La4Pd3Li (Pmm2) by DFT-PBEsol -> calculated band gap 0.00 eV
La4SnPbO10 (P2/m), +4.5% uniaxial deformation along [010] by DFT-HSE06 -> calculated band gap 2.52 eV
carbon dioxide (P42/mnm), pressurized to 4 GPa by DFT-HSE06 -> calculated band gap 8.54 eV
ordered Cs0.25Rb0.25K0.5CaAs (I4mm) by DFT-r2SCAN -> calculated band gap 1.74 eV
AgCo3CuAl3 (P4mm) by DFT-HSE06 -> calculated band gap 0.00 eV
α-tungsten trioxide (P4/ncc), +2.4% uniaxial deformation along [100] by B3LYP -> calculated band gap 2.03 eV [measured: unstrained WO3 (phase not stated): band gap = 2.6 eV (direct)]
BaSrScTiO6 (F-43m) by BLYP -> calculated band gap 0.00 eV
copper germanium sulfide (Imm2) by DFT-HSE06 (remark: doubtful) -> calculated band gap 0.60 eV [measured: Cu2GeS3 (Cc): band gap = 1.65 eV (powder, 295 K, quantum-efficiency edge)]
ordered Mg0.4Hg0.2Zn0.4S (I-4m2), keeping the Mg2HgZn2Se5 lattice by DFT-HSE06 -> calculated band gap 2.07 eV
AgBi3S5 (C2/m), +3% biaxial strain in the (100) plane, other dimensions held by DFT-PBEsol -> calculated band gap 0.32 eV [measured: unstrained AgBi3S5 (C2/m): band gap = 0.6 eV (polycrystal, 295 K, diffuse reflectance absorption edge)]
silver bismuth telluride (I-42d) by DFT-r2SCAN -> calculated band gap 0.91 eV [measured: AgBiTe2 (rocksalt (B1), Fm-3m): band gap = 0.3 eV]
HfPd2Cu (I4/mmm) by DFT-HSE06 -> calculated band gap 0.00 eV